r2SCAN meta-GGA gives Sc$_{3}$InO$_{6}$ [Ibca] an average volume per atom of 12.2 A^3/atom.
r2SCAN+U+rVV10 predicts that TiCl$_{2}$ [Cmcm] has an average volume per atom of 21.7 A^3/atom.
r2SCAN meta-GGA predicts that Co3Pd2O9 [P-1] has an average volume per atom of 9.4 A^3/atom.
r2SCAN meta-GGA gives ZrTi$_{4}$Sn$_{3}$O$_{16}$ [Pc] an average volume per atom of 11.4 A^3/atom.
r2SCAN meta-GGA predicts that TlInF$_{6}$ [P1] has an average volume per atom of 13.4 A^3/atom.
r2SCAN+D4 predicts that TeSe [P3$_{2}$21] has an average volume per atom of 31.0 A^3/atom.
r2SCAN meta-GGA predicts that Mg3IrO6 [R-3] has an average volume per atom of 10.8 A^3/atom.
r2SCAN meta-GGA predicts that YScTe$_{3}$Se [P$\bar{1}$] has an average volume per atom of 29.5 A^3/atom.
In experiments on BiSe (Fm-3m), the volume is 26.87 Å³/atom (diffraction). HSE06+D3 predicts that BiSe [C2/m] has an average volume per atom of 31.4 A^3/atom.
r2SCAN+rVV10 gives Ba$_{4}$Pt$_{3}$Si$_{16}$P$_{4}$ [R3c] (no spin) an average volume per atom of 20.1 A^3/atom.
r2SCAN meta-GGA predicts that rhombohedral AlBe$_{3}$AgO$_{5}$ [R3m, no. 160] has an average volume per atom of 8.5 A^3/atom.
Experiment gives MnSiN2 (Pna21) a volume of 10.83 Å³/atom (diffraction). r2SCAN meta-GGA gives MnSiN2 [P41212] an average volume per atom of 11.0 A^3/atom.